According to r2SCAN+rVV10, Rb2Bi6O3S6Cl2 (P-1) has an incompressibility of 39 GPa.
According to r2SCAN+U, Mg<sub>8</sub>Mo<sub>16</sub>O<sub>31</sub>F (Cm, monoclinic) has a ΔE<sub>f</sub> of -2.2 eV atom⁻¹.
At the HSE06+D3 level, chalcopyrite GaAlAs2 (I-42d) shows a magnetization M of 0.0 μB per atom.
At the r2SCAN level, CaLaHgAuO<sub>4</sub> (P2/m, monoclinic) shows an atomic volume of 18 Å³ per atom.
At the r2SCAN+rVV10 level, Na2Zr8N9 (R-3m) shows an atomic volume of 13 Å³ per atom.
According to HSEsol, Cs2Cd3Te4 (Ibam) has a magnetization M of 0.0 μB per atom.
According to r2SCAN, the (010) surface of Re<sub>5</sub>PtB (Cmcm, orthorhombic) has a surface energy of 2.9 J/m².
According to r2SCAN+rVV10, Cs<sub>2</sub>Ge<sub>2</sub>SiO<sub>7</sub> (C2, monoclinic) has an atomic volume of 20 Å³ per atom.
According to r2SCAN, defect chalcopyrite mercury thiogallate has an ε<sub>elec</sub> from r2SCAN of 6.06.
According to r2SCAN, Mn<sub>2</sub>TiN<sub>3</sub> (P-3m1, trigonal) has a density ρ of 5.79 g cm⁻³, a ΔE vs. competing phases of 52 meV per atom, a cohesive energy of 5.24 eV atom⁻¹ and a total DOS at the Fermi energy of 0.36 per eV per atom.
According to r2SCAN, Ti<sub>3</sub>IrO (Pnma, orthorhombic) has a ΔE<sub>f</sub> of -1.6 eV atom⁻¹.
According to PBEsol, the (10-16) surface of YPd2Ga (P63/mmc) has an electron work function of 3.6 eV.
At the DD-RSH-CAM with spin-orbit coupling level, V2W3O14 (R-3m) shows a computed band gap E<sub>g</sub> of 3.0 eV.
According to r2SCAN+U, NiSn(OH)<sub>6</sub> (P2<sub>1</sub>, monoclinic) has an incompressibility of 72 GPa.
According to r2SCAN, L12 FePd<sub>3</sub> has a ΔE<sub>f</sub> of -0.2 eV atom⁻¹. Measurements on FePd3 (Pm-3m) find a formation enthalpy of -63.99 kJ/mol (high-temperature direct synthesis calorimetry).
According to r2SCAN, the (331) surface of ScNi<sub>4</sub>In (F-43m, cubic) (without spin polarization) has a surface energy of 2.0 J/m².
According to r2SCAN, the (021) surface of Ba<sub>3</sub>AgCdS<sub>3</sub>F<sub>3</sub> (C222, orthorhombic) has a surface energy of 0.5 J/m².
At the r2SCAN level, LiRhZn<sub>2</sub> (Fm-3m, cubic) shows a density ρ of 7.55 g cm⁻³, a ΔE vs. competing phases of -28 meV per atom, a cohesive energy of 2.92 eV atom⁻¹ and a total DOS at the Fermi energy of 0.29 per eV per atom.
According to a learned potential (on structures that it relaxed and DFT didn't), Si<sub>39</sub>C<sub>41</sub> (I-4, tetragonal) (ion: Cu, by: interstitial, directions: 1) has a copper interstitial migration energy along the most favorable pathway (machine-learning potential) of 2.15 eV.
At the r2SCAN+rVV10 level, Mg<sub>2</sub>SnSe<sub>4</sub> (Cmmm, orthorhombic) shows a modulus of rigidity (G) of 34 GPa and a modulus of elasticity in tension of 83 GPa.
At the r2SCAN+rVV10 level, Sr2ZnP2 (Cmc21) shows a computed band gap E<sub>g</sub> of 1.1 eV.
According to r2SCAN, the (02-21) surface of MgCu<sub>3</sub> (R3m, rhombohedral) has a surface energy of 1.4 J/m².
According to HSE06, barium aluminum tantalate (R-3m, rhombohedral) has a computed band gap E<sub>g</sub> of 5.0 eV.
According to r2SCAN+U, FeScSi2O7 (C2) has a modulus of rigidity (G) of 77 GPa and a modulus of elasticity in tension of 202 GPa.